Computed values

| formula | symmetry | system | theory | remark | result | lab value |
|---|---|---|---|---|---|---|
| Ca2Rh3CuSb4 | #115 | neutral antimony-site vacancy (site 1 of 3), calculated in a cell of 30 atoms | rev-vdW-DF2 | - | average DOS within approximately ±0.4 eV of the Fermi level 0.614 states/eV per atom | - |
| KNO2 | P21/c | - | HSEsol | - | calculated energy band gap 4.6 eV | - |
| Sr2MnO3Cl | P4/nmm | - | PBEsol+DMFT | - | largest long-lived d-shell local moment in the paramagnetic state 3.849 μ_B; maximum instantaneous local moment of a d shell 3.932 μ_B | - |
| (110)-oriented Y2CoAg surface | #123 | 7.1 Å slab | DFT-PBEsol | - | magnetization M 0.0 Bohr magnetons per atom | - |
| (11-20)-oriented MgPbSnS3 surface | #156 | 5.9 Å slab | SCAN+rVV10 | - | electron affinity 4.0 eV | - |
| (010)-oriented TaRh6Pt5 surface | #65 | 17.4 Å slab | DFT-PBEsol | - | average DOS within approximately ±0.2 eV of the Fermi level 1.239 states/eV per atom | - |
| Mg3Ru | #139 | - | DFT-r2SCAN | - | average DOS within approximately ±0.2 eV of the Fermi level 0.665 states/eV per atom | - |
| Pd3InSn2 | Cmcm | - | DFT-PBEsol | - | heat of formation -0.5 eV/atom | - |
| HgZn3Se4 | P3m1 | (11-20) surface, 8.1 Å film | optB88-vdW | - | VBM depth below vacuum 5.9 eV | - |
| ZrCd | #129 | - | DFT-HSE06 | doubtful: it includes the strain energy of another functional's geometry | heat of formation -0.1 eV/atom | - |
| Fr2ScAgCl6 | #225 | - | DFT-PBEsol | - | mean atomic volume 28 Å³ per atom | - |
| β-GaS | - | - | HSE06+D3(BJ) | - | calculated widest band gap in the vicinity of the Fermi level 2.425 eV; calculated ε(lowest unoccupied) − ε(highest occupied) 2.425 eV | band gap = 2.55 eV (derivative of transmittance and reflectance spectra) |